Simulation summary

When InS (#58) (+0.5% (001) biaxial strain) is calculated with PBEsol (remark: without LO-TO splitting), the highest-frequency Γ mode without LO–TO splitting is 316 cm^-1. Experimentally, unstrained InS (Pnnm) has a highest zone-centre phonon of 317.6 cm⁻¹ (single crystal, 300 K, Raman scattering).
When TiHf2NbC2 (Pm) is calculated with r²SCAN+rVV10, the density of states within about 0.2 eV of the Fermi energy is 0.586 states/eV per atom.
We ran revTPSS on RuIr (P4/nmm) (on the lattice of RuNi) and found that its calculated E_gap is 0.00 eV.
We ran r2SCAN on SrPtGa (P63/mmc) and found that its basal-plane ρ_e-ph at room temperature is 16.86 μΩ·cm, its ρ_ph(300 K) along c is 38.87 μΩ·cm, its electron-phonon mass enhancement parameter λ is 0.535 and its electronic MFP λ_e (T = 300 K) is 6.234 nm.
We ran r2SCAN on NbSi4W (#129) and found that its ρ_calc is 7.699 g/cm3, its ⟨d_NN⟩ is 2.626 Å, its lattice parameter along the a axis is 3.236 Å, its unit-cell parameter c is 16.03 Å and its avg. NN distance at the Nb site (10 neighbors) is 2.680 Å.
When ordered In0.5Al0.5Se (#15) is calculated with r2SCAN, the volume per atom is 27.4 Å3/atom.
We ran PBEsol on BiMgO3 (#148) (-2% (10-10) biaxial strain) (remark: without LO-TO splitting) and found that its highest-frequency Γ mode without LO–TO splitting is 584 cm^-1.
We ran r2SCAN on AuSbO4 (C2/c) (remark: doubtful) and found that its κ_l,avg (300 K) is 14.36 W/mK and its isotopically pure lattice thermal conductivity κ_pure at room temperature, averaged over x, y and z is 14.39 W/mK.